According to DFT-HSE06, BeTe in F-43m has a theoretical bandgap of 2.67 eV. As measured, it has a band gap of 2.7 eV (zincblende).
At the PBE0 level, orthorhombic LiCuO$_2$ in No. 62 shows a theoretical bandgap of 3.44 eV.
At the DFT-HSE06 level, Sr4TaN4 in P-1 shows a theoretical bandgap of 0.40 eV.
At the DFT-HSE06 level, monoclinic GaAlS$_3$ in No. 9 shows a theoretical bandgap of 3.40 eV.
According to DFT-HSE06, ThOs2P2 in P4/nmm has a theoretical bandgap of 0.00 eV.
According to DFT-HSE06, triclinic Ba$_{10}$LaMoSn$_4$P$_{12}$ in No. 1 has a theoretical bandgap of 0.53 eV.
At the DFT-HSE06 level, FeGaAlSe4 in I-4 shows a theoretical bandgap of 2.78 eV.
At the DFT-HSE06 level, monoclinic Sr$_2$HgTeO$_6$ in No. 14 shows a theoretical bandgap of 2.82 eV.
According to DFT-r2SCAN, tetragonal Li$_2$SrAl$_2$O$_2$N$_2$ in No. 84 has a theoretical bandgap of 3.94 eV.
According to vdW-DF-cx, WMoTe4 in Pmma has a theoretical bandgap of 0.73 eV.
At the DFT-HSE06 level, cubic Si$_3$B$_2$N$_6$ in No. 217 shows a theoretical bandgap of 5.11 eV.
According to DFT-HSE06, farringtonite (magnesium phosphate) has a theoretical bandgap of 7.12 eV.
According to r²SCANh, orthorhombic cadmium silicon arsenide in No. 33 has a theoretical bandgap of 1.74 eV. When CdSiAs2 (I-42d) is measured, the band gap is 1.6 eV.
According to r²SCANh, calcite-type aluminum orthoborate in No. 167 has a theoretical bandgap of 7.87 eV.
According to DFT-HSE06, Lu2O2S in P-3m1 has a theoretical bandgap of 4.20 eV. Experimentally, it has a band gap of 4.48 eV (powder, diffuse reflectance).
At the DFT-HSE06 level, orthorhombic HfSn$_2$ in No. 70 shows a theoretical bandgap of 0.00 eV.
According to r²SCAN+rVV10, trigonal Hf$_{19}$C$_{16}$As$_4$ in No. 164 has a theoretical bandgap of 0.00 eV.
At the HSE06 with spin-orbit coupling level, CaAg2SiSe4 in I222 shows a theoretical bandgap of 0.80 eV.
At the DFT-HSE06 level, monoclinic SrGd$_7$Sc$_8$HO$_{15}$ in No. 8 shows a theoretical bandgap of 0.80 eV.
According to HSEsol, rhombohedral Cs$_{16}$Ag$_7$Bi$_8$InBr$_{48}$ in No. 146 has a theoretical bandgap of 2.26 eV.
According to DFT-HSE06, CaZr2O5 in Cmcm has a theoretical bandgap of 6.02 eV.
According to r²SCAN+rVV10, Li2TaNbO4 in Pm has a theoretical bandgap of 0.38 eV.
According to DFT-HSE06, V2SiO4 in Pnma has a theoretical bandgap of 3.00 eV.
At the r²SCANh level, Mg24PN15 in R-3 shows a theoretical bandgap of 2.50 eV.